First-principles data

When KMnP (P4/nmm) (+1.5% biaxial strain in the (001) plane) is calculated with PET-OMat-S (machine-learned potential) (remark: not the ground state), the average volume per atom is 26.2 Å^3/atom. As measured, unstrained KMnP (P4/nmm) has a volume of 23.36 Å³/atom (diffraction).
We ran PBE on ordered Sc0.25In0.25Al0.5N (P3m1, no. 156) ((11-20) plane strained biaxially by -2.25%) and found that its average volume per atom is 12.6 Å^3/atom.
When Nb2TaHfC4 (Cmmm, no. 65) (at 3 GPa) is calculated with PBE, the average volume per atom is 11.4 Å^3/atom.
We ran SevenNet-0+D3(BJ) (machine-learned potential) on LaNbO4 (lanthanum niobate) (P-4m2, no. 115) (remark: doubtful) and found that its average volume per atom is 12.3 Å^3/atom. When LaNbO4 (C2/c) is measured, the volume is 13.95 Å³/atom (diffraction).
We ran PBE on K3Cl2Br (P-3m1, no. 164) ((0001) plane strained biaxially by -1%) and found that its average volume per atom is 29.6 Å^3/atom.
We ran MACE-MPA-0 (machine-learned potential) on Sn3SiGe2O12 (P2) and found that its average volume per atom is 17.2 Å^3/atom.
We ran Stillinger-Weber (force field) on ordered Hg0.5Zn0.5Se0.5Te0.5 (R3m, no. 160) and found that its average volume per atom is 28.2 Å^3/atom.
We ran SevenNet-l3i5 (machine-learned potential) on Ti2NbSr3O9 (P4/mmm, no. 123) and found that its average volume per atom is 12.8 Å^3/atom.